With r²SCAN, we obtain for B6P3AsSb2 in P3m1, #156 a hole effective mass mh* harmonically averaged over directions of 0.270 mₑ, a Hill-averaged shear modulus GH of 125.4 GPa, a VRH Young's modulus of 287.8 GPa, an elastic modulus C11 of 309.5 GPa and an elastic modulus C12 of 51.76 GPa.
Calculations on Sc2Ag in I4/mmm, #139 with MS1 yield a formation enthalpy of -0.21 eV/atom.
Calculations on orthorhombic CaTiO3 in Pnma with HSE yield a calculated smallest valence-to-conduction band gap at the same k-point of 3.952 eV, a Hill-averaged shear modulus GH of 116.2 GPa, a VRH Young's modulus of 290.6 GPa, a νH of 0.251, a polycrystalline longitudinal elastic wave velocity vl of 9.252 km/s and a polycrystalline transverse sound velocity of 5.338 km/s. As measured, it has a smallest direct gap of 3.5 eV (orthorhombic perovskite, Gamma-Gamma, approximate), a shear modulus of 104 GPa (perovskite, isotropic aggregate), a Poisson's ratio of 0.25 (perovskite), a longitudinal speed of sound of 8.84 km/s (perovskite, isotropic aggregate) and a transverse speed of sound of 5.07 km/s (perovskite, isotropic aggregate value).
With r²SCAN, we obtain for Hg2Zn3S2Se3 in Imm2, #44 a volume of 23.9 Å3/atom.
With PET-MAD-S 1.6 (machine-learned potential), we obtain for NaIn3As2Se2 in P-4m2, #115 a volume of 29.5 Å3/atom.
Calculations on Rh2Mg2Sn in P-3m1, #164 with r²SCAN yield a mass density of 6.750 g/cm3, an average nearest-neighbor distance ⟨dNN⟩ of 2.658 Å, an a-axis lattice constant of 4.450 Å, a lattice constant c of 5.352 Å and a ⟨d⟩ from the Mg site to its 11 NNs of 2.946 Å.
With GGA-PBEsol, we obtain for NaVBr6 in F-43m an optical constant k at λ = 193 nm of 0.149.
Calculations on Ta2Ag in Fmmm, #69 with GGA-PBEsol yield a volume of 17.2 Å3/atom.
With r2SCAN+D3(BJ)-ATM, we obtain for C3H9ClSi in P2_1/m, #11 (P = 8 GPa) a volume of 7.8 Å3/atom. Experiment gives C3H9ClSi (P21/m) at ambient pressure a volume of 11.72 Å³/atom (157 K, diffraction).
With SevenNet-l3i5 (machine-learned potential), we obtain for Ba3SrMg4 in P4/mmm an elastic modulus C44 of 13.19 GPa, a νH of 0.282, a polycrystalline longitudinal elastic wave velocity vl of 2.950 km/s, a polycrystalline transverse sound velocity of 1.625 km/s and a θD^el of 157.1 K.
Calculations on Zr3AlO in Cmcm, #63 with HSE12 yield a density of electronic states g(E) within roughly 0.2 eV on either side of the Fermi level of 0.383 states/eV per atom.
Calculations on BaGe3O4 in P-62c (on the lattice of BaSn3O4) with DD-PBE0 yield a calculated bandgap energy of 3.76 eV.
Calculations on ZrMo2O8 in P-3m1, #164 (-1% strain applied along the [1-100] axis) with DD-RSH-CAM (remark: doubtful: the step to a band edge, which was taken from another method's bands, may not hold here) yield a calculated smallest valence-to-conduction band gap at the same k-point of 6.262 eV.
With GGA-PBEsol, we obtain for TiZnCd2 in P4/mmm, #123 (at the lattice parameters of TiZnIn2) a total magnetic moment per atom of 0.00 μ_B/atom.
With mBEEF, we obtain for In6P4AsSb in P3m1, #156 a volume of 27.6 Å3/atom.
Calculations on RbCN in Pmmn, #59 with DFT-LDA yield a static dielectric constant of 4.4.
With r²SCAN, we obtain for Sc2Al2B3N7 in Imm2, #44 (at the lattice parameters of Ga2Al2B3N7) an electron effective mass m* of 0.50 mₑ.
Calculations on SiCl4 in I-43m (on the lattice of SiBr4) with rev-vdW-DF2 yield a calculated bandgap energy of 5.37 eV.
With HSE, we obtain for PtTiGeSi in P4mm, #99 a volume of 15.2 Å3/atom.
With DFT-LDA, we obtain for C2Cl2FNS in P2_12_12_1, #19 (+3.6% isotropic strain within the (001) plane) a calculated smallest valence-to-conduction band gap at the same k-point of 3.675 eV.
With SevenNet-0 (machine-learned potential), we obtain for Ag2HgSiSTe3 in Cm, #8 a K0 of 20 GPa.
With PET-OMat-S (machine-learned potential), we obtain for RuCu7 in Fm-3m a Hill-averaged shear modulus GH of 48.33 GPa, a VRH Young's modulus of 131.3 GPa, an elastic modulus C11 of 184.4 GPa, an elastic modulus C12 of 139.6 GPa, an elastic modulus C44 of 80.35 GPa and a νH of 0.358.
Calculations on PbGeSi4N8 in I-4 (+1.5% shear strain between [100] and [001]) with r2SCANh yield a calculated smallest valence-to-conduction band gap at the same k-point of 3.371 eV.
Calculations on Ga in R-3m, #166 (-2.25% isotropic strain within the (0001) plane) with BEEF-vdW yield a density of electronic states g(E) within roughly 0.4 eV on either side of the Fermi level of 0.311 states/eV per atom and an average in-plane stress (tensile positive) of -1.978 GPa.